Computed values

Mn₃B₄ (#71); rev-vdW-DF2; lattice constant a: 2.944 Å; lattice constant b: 2.969 Å; lattice constant c: 12.610 Å [observed: a = 2.96, b = 3.032, c = 12.86 Å (diffraction, on the paper's own axes)]
alpha-cesium chloride; r2SCAN0; static dielectric constant: 7.2 [observed: static permittivity 7.2]
Tl4Ta2S11 (P-1); PBEsol; volume: 25.1 Å³ per atom [observed: volume 25.74 Å³/atom (diffraction)]
α-manganese sulfide; revPBE; lattice constant a: 5.189 Å [observed: a = 5.224 Å (face-centred cubic)]